Computed values

crystal; space group; theory; result; experimental value
K2O6TeTi; R3, no. 146; PBE; calculated band gap 2.2 eV; -
V3RhB4; Pmmm; PBE; net spin moment 0.0 μB/atom; -
CaSbS2Br; C2/m; rev-vdW-DF2; "mass per unit volume 3.82 g/cm^3; E_compound − E_competing phases 9 meV/atom"; -
nickel scandium ruthenium oxide Ni2ScRuO6; R3, no. 146; r2SCAN+U; "maximum local magnetic moment 1.65 Bohr magnetons; ferromagnetic stabilization energy relative to the lowest competing magnetic order -89 meV per magnetic atom"; -
gold tantalum chloride AuTaCl7; P1, no. 1; r²SCAN; calculated band gap 1.5 eV; -
rhenium cobalt boride ReCoB; Pnma, no. 62; PBE; V/N 10 Å^3/atom; volume = 9.94 Å³/atom (diffraction)
L12 CoPt3; -; r²SCAN; V/N 14 Å^3/atom; volume = 14.06 Å³/atom (diffraction)
AgBr3ClRb; C2, no. 5; r2SCAN+rVV10; V/N 31 Å^3/atom; -
FeO6P2; C2/c, no. 15; r2SCAN+U fit to orders; "spin-wave bandwidth from exchange constants fitted to magnetic orderings 4 meV; Curie–Weiss temperature ΘCW from exchange parameters fitted to magnetic orderings 5 K; magnon speed from a fit to the energies of magnetic configurations 0.5 km/s; MFA antiferromagnetic transition temperature T_N by energy-mapping analysis 17 K"; -
cubic BiRb3; -; r²SCAN; V/N 46 Å^3/atom; -
Li5EuPbSn; P4/mmm; r²SCAN; heat of formation -0.5 eV per atom; -
CaB2O2(OH)4 (calcium metaborate dihydrate); C2/c, no. 15; evGW0 from r2SCAN; minimum vertical QP gap in eigenvalue-only self-consistent GW with fixed W (evGW0) 9.62 eV; -
kesterite CZGS; -; HSE06; "calculated minimum direct energy gap 2.00 eV; mass per unit volume 4.32 g/cm^3; E_compound − E_competing phases -19 meV/atom"; "band gap = 2.25 eV (single crystal, spectroscopic ellipsometry at room temperature); Cu2ZnGeS4 (tetragonal): density = 4.3561 g/cm³ (calculated from X-ray cell)"
Cs2ThO3 (cesium thorate); Immm, no. 71; r2SCAN+rVV10; heat of formation -2.6 eV per atom; -
Li2TiP2; P-3m1; r²SCAN; "mass per unit volume 2.66 g/cm^3; E_compound − E_competing phases 69 meV/atom; atomisation energy per atom 3.82 eV per atom; total DOS at the Fermi energy 0.148 per eV per atom"; -
SmPd6In intermetallic; P4/mmm, no. 123; r²SCAN; heat of formation -0.7 eV per atom; -